Simulation summary

Within r2SCAN, Cs6OSe2 (P-3m1) is found to have an average volume per atom of 38.9 Å^3/atom.
trigonal NbTaZnCa₃O₉ (No. 156) was studied in HSE06, where its average volume per atom equals 12.7 Å^3/atom.
Within r2SCAN, cubic SnFeNbLi (No. 216) is found to have an average volume per atom of 14.3 Å^3/atom.
tetragonal TiK₂FCl₄ (No. 123) was studied in PBEsol, where its average volume per atom equals 25.3 Å^3/atom.
Experiment gives CF4 (C2/c) at ambient pressure a volume of 13.28 Å³/atom (diffraction). Within r2SCAN+D3(BJ), alpha-CF₄ (at a pressure of 3 GPa) is found to have an average volume per atom of 10.4 Å^3/atom.
orthorhombic NbTaSc₂O₈ (No. 30) (at a pressure of 8 GPa) was studied in PBEsol, where its average volume per atom equals 11.1 Å^3/atom.
Within SevenNet-l3i5 (machine-learned potential), monoclinic AlInTe₂ (No. 8) (under uniaxial strain of +3% in the [100] direction) is found to have an average volume per atom of 33.6 Å^3/atom.
Within PBEsol, monoclinic Y₄BSeS₂ (No. 10) is found to have an average volume per atom of 20.8 Å^3/atom.
trigonal Sn₄CuAuPd₂ (No. 164) was studied in HSE06, where its average volume per atom equals 20.3 Å^3/atom.
Within PET-OMat-S (machine-learned potential), monoclinic ZnCd₃Mg₂S₆ (No. 10) (under uniaxial strain of -2% in the [001] direction) is found to have an average volume per atom of 19.7 Å^3/atom.
Measurements on NbI5 (P-1) at ambient pressure find a volume of 37.95 Å³/atom (diffraction). NbI5 (P-1) (at 8 GPa) was studied in rev-vdW-DF2, where its average volume per atom equals 29.6 Å^3/atom.
Experimentally, unstrained C2H8FN4O4P (Cc) has a volume of 9.40 Å³/atom (120 K, diffraction). Within r2SCAN+D3(BJ), monoclinic C₂H₈FN₄O₄P (No. 9) (under uniaxial strain of -0.5% in the [001] direction) is found to have an average volume per atom of 9.1 Å^3/atom.
trigonal B₆NP₄As (No. 156) (at a pressure of 2.5 GPa) was studied in r2SCAN, where its average volume per atom equals 10.9 Å^3/atom.
monoclinic Cd₆S₂Se₃Te (No. 8) (under biaxial strain of +0.8% in the (001) plane) was studied in LDA, where its average volume per atom equals 27.6 Å^3/atom.
Within r2SCAN, monoclinic Cu₂La₂Ba₂Se₃S₃ (No. 6) (under biaxial strain of +1.5% in the (001) plane) is found to have an average volume per atom of 28.5 Å^3/atom.
Within TM, Mg4Sc2N (I4/mmm) is found to have an average volume per atom of 20.5 Å^3/atom.
Within PET-OMat-S (machine-learned potential), cubic Zn₇Ru (No. 225) is found to have an average volume per atom of 14.4 Å^3/atom.
Measurements on unstrained Sc2Te3 (Fddd) find a volume of 29.41 Å³/atom (298 K, diffraction). orthorhombic Sc₂Te₃ (No. 70) (under biaxial strain of +1% in the (100) plane) was studied in MACE-MPA-0 (machine-learned potential), where its average volume per atom equals 31.2 Å^3/atom.
monoclinic Al₅Ni₃Pt₂ (No. 12) was studied in HSE06, where its average volume per atom equals 12.9 Å^3/atom.
tetragonal Hg₂Au₄Y (No. 139) was studied in PET-OMAD-S (machine-learned potential), where its average volume per atom equals 19.7 Å^3/atom.
Within PBEsol, orthorhombic Ga₅NiMoTi (No. 25) is found to have an average volume per atom of 14.4 Å^3/atom.
orthorhombic CoW₅ (No. 65) (under uniaxial strain of -0.75% in the [100] direction) was studied in EAM (force field), where its average volume per atom equals 15.4 Å^3/atom.
Experimentally, unstrained CoCsCl3 (P63/mmc) has a volume of 27.09 Å³/atom (diffraction). hexagonal CoCsCl₃ (No. 194) (under biaxial strain of +0.75% in the (0001) plane) was studied in r2SCAN, where its average volume per atom equals 27.6 Å^3/atom.
Within PBEsol, tetragonal GaFe₆Ta (No. 123) (under uniaxial strain of -3% in the [001] direction) is found to have an average volume per atom of 11.9 Å^3/atom.